{"compound": "VCr2Mn", "space_group": "I4/mmm", "system": "(100) surface, 8.0 Å film", "method": "DFT (PBEsol)", "surface energy [J/m2]": 3.44}
{"compound": "MgHg4O5", "space_group": "I4/m", "method": "optPBE-vdW", "volume [Å³/atom]": 14.6}
{"compound": "Pd4CuAl3", "space_group": "P4/mmm", "method": "DFT (PBEsol)", "bulk modulus [GPa]": 174}
{"compound": "PdCuZnAl", "system": "(110) film, about 11 Å thick, with Sn for the outermost Al", "method": "hybrid DFT (HSE06)", "computed band gap [eV]": 0.00}
{"compound": "Ti5MoCo4", "space_group": "P4/mmm", "method": "hybrid DFT (HSE06)", "density of states within about 0.4 eV of the Fermi level [states/eV per atom]": 0.677}
{"compound": "In4Al2P3SbAs2", "space_group": "R3", "method": "PET-OMAD-S (machine-learned potential)", "transverse speed of sound in a polycrystal [km/s]": 2.408, "elastic Debye temperature [K]": 271.2}
{"compound": "Ta3W2Fe", "space_group": "P4/mmm", "system": "neutral Fe vacancy, 24-atom cell, from the pure elements", "method": "vdW-DF-cx", "remark": "doubtful: it includes the strain energy of another functional's geometry", "formation energy [eV]": 2.50}
{"compound": "La2Nb25C27", "space_group": "Immm", "system": "dopants on nearby sites", "method": "DFT (r2SCAN)", "remark": "doubtful", "interaction energy of the pair (negative for attraction) [eV]": -0.845}
{"compound": "PtPdV6Si4", "space_group": "Pm", "method": "DFT (PBEsol)", "density of states within about 0.4 eV of the Fermi level [states/eV per atom]": 0.747}
{"compound": "(100)-oriented ScAgSe2 surface", "space_group": "P212121", "system": "film thickness 7.9 Å", "method": "HISS+SOC", "computed band gap [eV]": 2.89}
{"compound": "(110)-oriented TaPd surface", "space_group": "P4/mmm", "system": "film thickness 7.9 Å", "method": "DFT-LDA", "remark": "doubtful: it includes the strain energy of another functional's geometry", "surface energy [J/m2]": 2.81}
{"compound": "LaCuW2O8", "space_group": "P-1", "system": "N substituting for O (site 7 of 8), 1 in 16", "method": "hybrid DFT (HSE06)", "computed widest gap near the Fermi level [eV]": 1.561, "computed gap between filled and empty levels [eV]": 1.076, "net spin moment of the cell [μB]": 1, "largest spin moment on one atom [μB]": 0.726}
{"compound": "Ca3GeN", "space_group": "Pm-3m", "system": "neutral Ge_N, periodic cell with 35 atoms", "method": "DFT (PBEsol)", "density of states within about 0.4 eV of the Fermi level [states/eV per atom]": 0.626}
{"compound": "K5H4F", "space_group": "Immm", "system": "Cl_F, 1/5 substitution", "method": "hybrid DFT (HSE06)", "lattice constant a [Å]": 4.000, "lattice constant b [Å]": 5.645, "lattice constant c [Å]": 19.99, "mean distance from the doped site to its 6 nearest neighbours [Å]": 3.004, "change in volume per atom [%]": 2.965}
{"compound": "MgZn5S5Te", "space_group": "P3m1", "method": "hybrid DFT (HSE06)", "computed widest gap near the Fermi level [eV]": 1.227, "computed gap between filled and empty levels [eV]": 1.227}
{"compound": "Ba4Mg4PbGe3", "space_group": "I4mm", "method": "PET-OMAD-S (machine-learned potential)", "shear modulus (Hill average) [GPa]": 20.48, "Young's modulus (Hill average) [GPa]": 50.48, "highest zone-centre vibration of the computed cell [cm⁻¹]": 249.4, "energy of mixing from BaMgPb and BaMgGe in the P4/nmm structure [meV/atom]": 12.62, "Poisson's ratio (Hill average)": 0.232, "longitudinal speed of sound in a polycrystal [km/s]": 3.401}
{"compound": "Pd3Ge", "space_group": "I4/mcm", "system": "Ag_Pd (13-fold site), 1/24 substitution", "method": "MS-PBEl", "remark": "doubtful: it includes the strain energy of another functional's geometry", "substitution energy [eV]": 0.73}
{"compound": "(110)-oriented ZnV2O6 surface", "space_group": "Amm2", "system": "film thickness 7.4 Å", "method": "vdW-DF-cx", "remark": "doubtful: it includes the strain energy of another functional's geometry", "surface energy [J/m2]": 0.39}
{"compound": "V2CS2", "space_group": "R-3m", "system": "Bi_S, 1/14 substitution", "method": "r²SCAN+D3(BJ)", "density of states within about 0.4 eV of the Fermi level [states/eV per atom]": 0.385}
{"compound": "(100)-oriented BeZn2SSe2 surface", "space_group": "Imm2", "system": "film thickness 5.7 Å", "method": "HLE17", "ionization energy [eV]": 7.22}
{"compound": "Cu3AsS4", "space_group": "P-43m", "system": "Pd_Cu, with 8.33% palladium", "method": "HISS", "density of states within about 0.4 eV of the Fermi level [states/eV per atom]": 0.091}
{"compound": "CaNi3Cu2", "space_group": "P6/mmm", "method": "HISS", "density of states within about 0.4 eV of the Fermi level [states/eV per atom]": 0.358}
{"compound": "BaNb4O6", "space_group": "Cmmm", "system": "P_O (4-fold site), 1/18 substitution", "method": "MACE-MPA-0 (machine-learned potential)", "substitution energy [eV]": 5.70}
{"compound": "SrPO3F", "space_group": "P21/c", "method": "DFT (r2SCAN)", "mean electron effective mass [m_e]": 0.49}
{"compound": "MoNiB2", "space_group": "P21/m", "system": "(010) surface, 9.1 Å film", "method": "DFT (PBEsol)", "work function [eV]": 4.99}
{"compound": "(010)-oriented CuNi3Sn2Sb surface", "space_group": "Cm", "system": "film thickness 4.0 Å", "method": "BEEF-vdW", "density of states within about 0.2 eV of the Fermi level [states/eV per atom]": 0.881}
{"compound": "Sc8Ir2CuAu3In2", "space_group": "Pm", "method": "SevenNet-l3i5 (machine-learned potential)", "shear modulus (Hill average) [GPa]": 18.63, "Young's modulus (Hill average) [GPa]": 52.26, "highest zone-centre vibration of the computed cell [cm⁻¹]": 234.3, "energy of mixing from Sc4IrCu2In and Sc4IrAu2In in the R-3m structure [meV/atom]": -7.555, "Poisson's ratio (Hill average)": 0.403, "longitudinal speed of sound in a polycrystal [km/s]": 3.652}
{"compound": "La5YIn6", "space_group": "Immm", "method": "DFT (r2SCAN)", "volume [Å³/atom]": 30.1}
{"compound": "(110)-oriented L21 TiCo2Si surface", "system": "film thickness 6.0 Å", "method": "vdW-DF2", "net magnetic moment [μB/atom]": 0.00}
{"compound": "Sr2SnO4", "space_group": "Cmce", "system": "Nb_Sn, 1/4 substitution", "method": "DFT (r2SCAN)", "lattice constant a [Å]": 5.721, "lattice constant b [Å]": 12.50, "lattice constant c [Å]": 5.832, "mean distance from the doped site to its 6 nearest neighbours [Å]": 2.052, "change in volume per atom [%]": 0.235}
{"compound": "Pt2CuAl", "space_group": "P4/mmm", "system": "Li_Al, with 25% lithium", "method": "MVS", "density of states within about 0.4 eV of the Fermi level [states/eV per atom]": 0.303}
{"compound": "hexagonal perovskite Ba5Ta4O15", "method": "vdW-DF-cx", "computed widest gap near the Fermi level [eV]": 3.167, "computed gap between filled and empty levels [eV]": 3.167, "measured": "band gap 3.98 eV (powder, UV-vis diffuse reflectance)"}